Computed values

PBE gives rhombohedral HgZnSeTe (space group R3m, #160) an atomic volume of 30.1 A^3/atom. PBEsol predicts that Sc4AlN5 (space group R-3m) has an atomic volume of 10.6 A^3/atom. SevenNet-l3i5 (machine-learned potential) predicts that orthorhombic HfZr<sub>3</sub>O<sub>8</sub> (space group Immm, #71) has an atomic volume of 13.2 A^3/atom. r2SCAN gives orthorhombic SiGe (space group Pmm2, #25) an atomic volume of 21.3 A^3/atom. GFN1-xTB (tight binding) gives Bi3SbTe6 (space group Cm) (+1% biaxial strain in the (100) plane) an atomic volume of 30.5 A^3/atom. PET-OMat-S (machine-learned potential) gives VCuCsN2 (space group P-4m2) an atomic volume of 17.5 A^3/atom. PBE+U predicts that monoclinic Tl<sub>2</sub>V<sub>4</sub>O<sub>9</sub> (space group C2/m, #12) has an atomic volume of 14.2 A^3/atom. PBE predicts that tetragonal LaLuAl<sub>2</sub>O<sub>6</sub> (space group P4/mmm, #123) has an atomic volume of 10.5 A^3/atom. PBE gives tetragonal SrTi<sub>2</sub>ZrO<sub>6</sub> (space group P4/mmm, #123) an atomic volume of 11.8 A^3/atom. LDA predicts that Na3LiZn2S4 (space group Imm2) (at 5 GPa) has an atomic volume of 16.7 A^3/atom. LDA predicts that WMoN2 (space group P3m1) has an atomic volume of 9.8 A^3/atom. PET-OMat-S+D3(BJ) (machine-learned potential) predicts that trigonal InGa<sub>3</sub>Se<sub>2</sub>S<sub>2</sub> (space group P3m1, #156) (ε<sub>biax</sub> = +1% in the (0001) plane) has an atomic volume of 24.5 A^3/atom. GFN1-xTB (tight binding) predicts that CoNiSi4 (space group P4/mmm) has an atomic volume of 14.2 A^3/atom. PBE predicts that trigonal TiCo<sub>6</sub>Ge<sub>3</sub>Si<sub>3</sub> (space group P3m1, #156) (ε<sub>biax</sub> = -2% in the (0001) plane) has an atomic volume of 12.0 A^3/atom. PBEsol gives monoclinic TaNbO<sub>4</sub> (space group P2<sub>1</sub>/c, #14) (ε<sub>biax</sub> = +2.4% in the (100) plane) an atomic volume of 11.9 A^3/atom. PBEsol predicts that hexagonal Ti<sub>2</sub>SiSn (space group P-6m2, #187) has an atomic volume of 17.1 A^3/atom. PBEsol predicts that Sc2AlN3 (space group P-3m1) (+1% uniaxial strain along [11-20]) has an atomic volume of 10.3 A^3/atom. PET-OMAD-S (machine-learned potential) predicts that GaAlSb2 (space group C2/m) (+2% biaxial strain in the (001) plane) has an atomic volume of 23.1 A^3/atom. PET-MAD-S 1.6 (machine-learned potential) gives orthorhombic Ba<sub>2</sub>PdH<sub>6</sub> (space group Cmce, #64) an atomic volume of 14.1 A^3/atom. When unstrained AgO (P21/c) is measured, the volume is 13.33 Å³/atom (diffraction). PBE gives monoclinic AgO (ε<sub>biax</sub> = +0.8% in the (001) plane) an atomic volume of 14.4 A^3/atom. As measured, PbTiO3 (P4mm) has a volume of 12.66 Å³/atom (90 K, diffraction). PBEsol+U gives rhombohedral PbTiO<sub>3</sub> (space group R3m, #160) an atomic volume of 12.3 A^3/atom. When unstrained K3As (P63/mmc) is measured, the volume is 36.99 Å³/atom (diffraction). LDA gives cubic K<sub>3</sub>As (space group Fm-3m, #225) (ε<sub>biax</sub> = +1% in the (110) plane) an atomic volume of 30.4 A^3/atom. r2SCAN gives Pb5SnSe6 (space group P2/m) an atomic volume of 29.1 A^3/atom. PBEsol gives Ti5Nb (space group Pmm2) (-2% biaxial strain in the (001) plane) an atomic volume of 16.3 A^3/atom. PET-MAD-S 1.6 (machine-learned potential) gives NbTaC2 (space group P4/mmm) an atomic volume of 11.2 A^3/atom. MACE-MPA-0+D3(BJ) (machine-learned potential) predicts that monoclinic CuMn<sub>2</sub>BiSe<sub>4</sub> (space group Cm, #8) has an atomic volume of 24.4 A^3/atom. rev-vdW-DF2 predicts that trigonal GeY<sub>2</sub>Sb<sub>2</sub>Te<sub>7</sub> (space group P3m1, #156) has an atomic volume of 32.0 A^3/atom. MACE-MPA-0 (machine-learned potential) predicts that tetragonal Hf<sub>2</sub>GeSiO<sub>8</sub> (space group I-4, #82) (uniaxial strain ε = -1.5% along [100]) has an atomic volume of 10.2 A^3/atom. MEAM (force field) gives Co7Cu (space group C2/m) (-0.5% uniaxial strain along [001]) an atomic volume of 11.2 A^3/atom. MACE-MPA-0 (machine-learned potential) gives trigonal TiCr<sub>3</sub>Al<sub>2</sub>C<sub>2</sub> (space group P3m1, #156) an atomic volume of 11.7 A^3/atom. PBEsol gives trigonal W<sub>2</sub>ReO<sub>9</sub> (space group P-3m1, #164) an atomic volume of 13.7 A^3/atom. PBE+D3(BJ) gives monoclinic HfPtS<sub>4</sub> (space group P2/m, #10) (uniaxial strain ε = -0.8% along [001]) an atomic volume of 19.7 A^3/atom.